Simulation summary

- BCRu4Sc2Si2 (space group Amm2, no. 38), using the Sc2Co4BCSi2 cell parameters: vdW-DF3-opt2 calculated band gap 0.00 eV
- AsBa2O6Y (space group Fm-3m, no. 225): MS2 calculated band gap 3.98 eV
- AgLaOS (space group P4/nmm, no. 129): evGW@r2SCAN calculated band gap 2.74 eV
- BaSe4Sn2Sr (space group P2/m, no. 10): GW (G0W0 from HSE06) calculated band gap 1.83 eV
- N2Ta3Ti (space group P3m1, no. 156): HSE06 calculated band gap 0.00 eV
- Nb2SnTi (space group Ama2, no. 40): HSE06 calculated band gap 0.00 eV
- Na2TlBiI3Br3 (space group P1): HSE06 calculated band gap 3.11 eV
- wurtzite-derived Mg2N3P: MS-B86bl calculated band gap 3.95 eV [experiment: band gap = 5.3 eV (powder, N K-edge X-ray emission and absorption spectroscopy)]